Formula & Space group & lab value & Functional & E$_f$ [eV atom⁻¹] \\
\hline
triclinic CaU$_2$WO$_{10}$ & P1 & - & r2SCAN meta-GGA & -3.0 \\
hexagonal WBeB & P6$_3$/mmc & - & GGA-PBE & -0.3 \\
trigonal CaYbZn$_2$In$_2$ & P$\bar{3}$m1 & - & r2SCAN meta-GGA & -0.5 \\
trigonal K$_2$Mg$_2$W$_2$O$_9$ & P321 & - & r²SCAN+rVV10 & -2.6 \\
hexagonal ScInZr$_2$S$_6$ & P6$_3$/mcm & - & r²SCAN+rVV10 & -1.7 \\
KAu & Cmcm & - & GGA-PBE & -0.3 \\
ThP2 & I4mm & - & r2SCAN meta-GGA & -1.3 \\
cubic Sc$_5$Mg$_3$Rh$_2$Cd$_2$ & F$\bar{4}$3m & - & GGA-PBEsol & -0.5 \\
orthorhombic TlHgAuTe$_2$ & Pnma & - & r²SCAN+rVV10 & -0.1 \\
orthorhombic LiCaIr & Pnma & - & r2SCAN meta-GGA & -0.1 \\
tetragonal Rb$_3$TlF$_6$ & I4/mmm & - & r2SCAN meta-GGA & -2.5 \\
Co2O2(SO4)·3H2O & P1 & - & r²SCAN+rVV10 & -1.2 \\
GaGe2Sb & Pmn21 & - & r2SCAN meta-GGA & -0.1 \\
orthorhombic BiSc$_4$O$_4$Br & Imma & - & r2SCAN meta-GGA & -2.9 \\
orthorhombic Li$_4$TiO$_4$ & Cmcm & - & r2SCAN meta-GGA & -2.6 \\
hexagonal Fe(OH)Cl & P6$_3$mc & - & r²SCAN+rVV10 & -1.2 \\
rhombohedral ordered Na$_{0.25}$Li$_{0.75}$F & R$\bar{3}$m & - & r2SCAN meta-GGA & -3.1 \\
rhombohedral LuOBr & R$\bar{3}$m & - & r²SCAN+rVV10 & -3.2 \\
tetragonal U$_2$TcN$_2$ & I4/mmm & - & r2SCAN meta-GGA & -1.2 \\
Y2Mn2O5 & C2/m & - & r²SCAN+U & -3.0 \\
monoclinic NaLaNiRuO$_6$ & Pc & - & r²SCAN+U & -2.0 \\
LaZnAs & P63/mmc & - & GGA-PBE & -0.8 \\
monoclinic WMoNi$_2$Ir$_2$ & P2$_1$/m & - & DFT-LDA & -0.2 \\
CeRh2Ge2 & I4/mmm & - & r2SCAN meta-GGA & -0.9 \\
tetragonal LaRuSi & P4/nmm & - & r2SCAN meta-GGA & -0.8 \\
orthorhombic LuO(OH) & Pmn2$_1$ & - & r2SCAN meta-GGA & -2.8 \\
LiMnGe2O6 & C2/c & - & r2SCAN meta-GGA & -2.0 \\
Ta$_3$AlC$_2$ MAX phase & - & - & GGA-PBE & -0.6 \\
CoO & R3m & CoO (cubic, Fm-3m): formation enthalpy = -239.3 kJ/mol (298 K) & r²SCAN+U & -1.1 \\
triclinic AgIrF$_6$ & P$\bar{1}$ & - & r2SCAN meta-GGA & -1.6 \\
orthorhombic AlOCl & Pmmn & formation enthalpy = -794.8 kJ/mol (powder, 298 K, solution calorimetry) & optB86b-vdW & -2.6 \\
Cs2PdBrF3 & Amm2 & - & r²SCAN+rVV10 & -2.2 \\